Simulation summary

Calculations on orthorhombic PbGe₂ (Imm2) (lattice fixed to that of SnGe₂) with r2SCAN (remark: without LO-TO splitting) yield a highest zone-center phonon frequency of 277 cm-1.
With r2SCAN, we obtain for cubic Ag₃Ga (Pm-3m) (remark: without LO-TO splitting) a highest zone-center phonon frequency of 159 cm-1.
Calculations on MgBi2O6 (P42/mnm) (+1% uniaxial strain along [001]) with N12 (remark: without LO-TO splitting) yield a highest zone-center phonon frequency of 632 cm-1.
Calculations on tetragonal WRu₄Al₃ (I4/mmm) (uniaxially strained by -1.5% along [100]) with r2SCAN (remark: without LO-TO splitting) yield a highest zone-center phonon frequency of 376 cm-1.
With PBEsol, we obtain for tetragonal InAuSb₂ (P-4m2) (remark: without LO-TO splitting) a highest zone-center phonon frequency of 191 cm-1.
With HSE06, we obtain for trigonal LaScNi₂Al₂ (P-3m1) (remark: without LO-TO splitting) a highest zone-center phonon frequency of 326 cm-1.
With HSE06, we obtain for tetragonal LaPtSiN (P4/nmm) (remark: without LO-TO splitting) a highest zone-center phonon frequency of 841 cm-1.
Calculations on Y2Zr2Ag (I4/mmm) with PBEsol (remark: without LO-TO splitting) yield a highest zone-center phonon frequency of 175 cm-1.
Calculations on Hf3Zn2In (P4/mmm) (+1% uniaxial strain along [001], other dimensions held) with r2SCAN (remark: without LO-TO splitting) yield a highest zone-center phonon frequency of 181 cm-1.
Measurements on unstrained SnS2 (P-3m1) find a highest zone-centre phonon of 339 cm⁻¹ (single crystal, room-temperature far-infrared reflectivity). Calculations on 4H-tin disulfide (shear strain of +2.25% between the [1-100] and [11-20] directions) with PET-OMat-S+D3(BJ) (machine-learned potential) (remark: without LO-TO splitting) yield a highest zone-center phonon frequency of 358 cm-1.
With AM05, we obtain for trigonal Bi₂O₂S (bismuth oxysulfide) (P-3m1) (under biaxial strain of +1% in the (0001) plane) (remark: without LO-TO splitting) a highest zone-center phonon frequency of 386 cm-1.
With PBEsol, we obtain for cubic Ru₂Si (Fm-3m) (at 4 GPa) (remark: without LO-TO splitting) a highest zone-center phonon frequency of 416 cm-1.